Simulation summary

| compound | symmetry | case | theory | remark | result | measured |
|---|---|---|---|---|---|---|
| Ag₂MgSiTe₄ | I4̄ | - | GGA-PBEsol | - | formation energy -0.22 eV/atom | - |
| magnesium indium selenide | I4̄2m | (110) biaxial strain, ε = +1.6% | WC | - | elastic strain energy 3.072 meV atom⁻¹; average in-plane stress (σxx + σyy)/2 (tensile > 0) 1.077 GPa | - |
| Sc4Se3SCl4 | Fmm2 | +2% biaxial strain in the (001) plane | DD-RSH-CAM | - | computed direct gap Eg,dir 3.471 eV | - |
| Ag₃AsSe₄ | P4̄3m | (111) biaxial strain, ε = -0.8% | HISS | doubtful | computed energy gap 0.78 eV | - |
| AlTiIrW | F4̄3m | - | vdW-DF-C09 | - | density of states within about 0.2 eV of the Fermi energy 1.275 states/eV per atom; mean Fermi speed 3.015 10⁵ m/s; max. atomic spin moment ms 0.000 μB | - |
| NaK₂AsBr₂Cl₄ | I4/mmm | - | PET-MAD-S 1.6 (machine-learned potential) | - | formation energy -1.56 eV/atom | - |
| In₂Ni₆N | Fm3̄m | - | HSE | without LO-TO splitting | ω_max(Γ) 559 1/cm | - |
| tungsten dioxide | Fm3̄m | - | MS-B86bl | - | cell volume per atom 10.0 Å^3/atom | WO2 (P21/c): volume 11.09 Å³/atom (diffraction) |
| GaBNP | P3m1 | (0001) biaxial strain, ε = -3.6% | GGA-PBEsol | - | cell volume per atom 11.0 Å^3/atom | - |
| Sn₂Mg₂P₃As | C2 | - | r²SCAN | - | cell volume per atom 25.6 Å^3/atom | - |
| AuPd₃ | I4/mmm | - | GGA-PBEsol | - | ħω_p (directional average) 5.270 eV; intraband plasma frequency ωp (E ∥ ab) 5.493 eV; unscreened plasma frequency along c 4.793 eV; directionally averaged resistivity–mean free path product 7.527 10⁻¹⁶ Ω m²; bulk resistivity × MFP, basal plane 7.383 10⁻¹⁶ Ω m²; (ρλ)_c 7.833 10⁻¹⁶ Ω m² | - |
| V2W3CN4 | P3m1 | - | PET-OMat-S (machine-learned potential) | - | bulk modulus B 348 GPa | - |
| PtAu2Zn3 | P4/mmm | - | LDA | - | minimum optical phonon frequency ω_min at the Γ point (imaginary modes negative) 58.63 1/cm | - |
| ZnCdMgO₃ | P3̄m1 | uniaxial strain ∥ [0001]: -3% | HSE | - | computed energy gap 2.76 eV | - |
| Al₃ScZn₂O₈ | R3̄m | - | r2SCAN+D3(BJ)-ATM | - | static dielectric constant κ 10.2 | - |
| Hf₃Sr₂BaO₉ | P4/mmm | - | MACE-MPA-0+D3(BJ) (machine-learned potential) | - | formation energy -3.62 eV/atom | - |
| Heusler-type trimanganese silicide | - | ε = -3.6% along [001], all other strain components zero | vdW-DF-cx | - | magnetization M 0.35 μ_B/atom | - |
| Y2C3N6 | C2/m | -4.5% biaxial strain in the (001) plane, other dimensions held | HISS | - | computed direct gap Eg,dir 4.214 eV; elastic strain energy 37.32 meV atom⁻¹; average in-plane stress (σxx + σyy)/2 (tensile > 0) -11.63 GPa | - |
| RaSnF6 | R-3 | at 12 GPa | SOGGA11-X | - | computed direct gap Eg,dir 10.21 eV | - |
| Mg₃PI₃ | Pm | - | WC | - | formation energy -0.97 eV/atom | - |
| Al₂InN₃ | P3̄m1 | uniaxial strain ∥ [11̄00]: +3% | r²SCAN | - | strain averaged over the two transverse directions -0.624 % | - |
| Au2Al3 | P-3m1 | - | r2SCAN+D3(BJ) | - | cell volume per atom 17.4 Å^3/atom | - |
| In₂NP | R3m | - | r²SCAN | - | minimum optical phonon frequency ω_min at the Γ point (imaginary modes negative) 42.33 1/cm | - |
| In3BP4 | Pmm2 | on the lattice of Ga3BP4 | LDA | - | density of states within about 0.2 eV of the Fermi energy 0.057 states/eV per atom | - |